{"formula": "orthorhombic AgTaF8", "sg": "Pbcn", "xc": "hybrid DFT (HSE06)", "calculated band gap [eV]": 2.9}
{"formula": "orthorhombic VRu3Ir2", "sg": "Cmcm", "xc": "DFT (r2SCAN)", "calculated band gap [eV]": 0.0}
{"formula": "triclinic MgMo3Se4", "sg": "P-1", "xc": "hybrid DFT (HSE06)", "calculated band gap [eV]": 1.9}
{"formula": "monoclinic Ta8Se17", "sg": "C2/m", "case": "spin-unpolarized", "xc": "r2SCAN+rVV10", "calculated band gap [eV]": 0.0}
{"formula": "tetragonal CsAg7Bi8F32", "sg": "P4/mmm", "case": "spin-unpolarized", "xc": "r2SCAN0", "calculated band gap [eV]": 5.1}
{"formula": "monoclinic La2Gd4O9", "sg": "C2/m", "xc": "DFT (r2SCAN)", "calculated band gap [eV]": 3.8}
{"formula": "tetragonal magnesium niobate", "sg": "I4_1/amd", "xc": "hybrid DFT (HSE06)", "calculated band gap [eV]": 3.4, "experiment": "MgNb2O6 (Pbcn): optical gap = 4.2 eV (single crystal, 15 K, optical absorption edge)"}
{"formula": "tetragonal MoGaAl", "sg": "I4_1/amd", "xc": "DFT (r2SCAN)", "calculated band gap [eV]": 0.0}
{"formula": "K2NiF4-type strontium orthotitanate", "xc": "hybrid DFT (HSE06)", "calculated band gap [eV]": 3.5, "experiment": "band gap = 3.5 eV (powder, UV-Vis against BaSO4)"}
{"formula": "orthorhombic BaCdO2", "sg": "Pnma", "xc": "hybrid DFT (HSE06)", "calculated band gap [eV]": 2.3}
{"formula": "monoclinic Zn11Ni9Al2O22(OH)2", "sg": "C2/m", "xc": "hybrid DFT (HSE06)", "calculated band gap [eV]": 3.0}
{"formula": "triclinic SbTe2F6", "sg": "P-1", "xc": "G0W0 with spin-orbit coupling", "calculated band gap [eV]": 2.3}